First-principles data

CaAl2Si2O8 (space group P-3) by SCAN+rVV10 => volume 12.7 Å³ per atom; vs experiment: CaAl2Si2O8 (P-1): volume = 12.87 Å³/atom (diffraction)
K2PbHfTe4 (space group P2/m) by SevenNet-0 (machine-learned potential) => volume 36.2 Å³ per atom
In$_4$As$_2$NP (space group Cm), +1% [001] uniaxial strain by PBEsol => volume 23.9 Å³ per atom
KTlH$_2$Br$_4$ (space group I422) by HSE06 => volume 29.1 Å³ per atom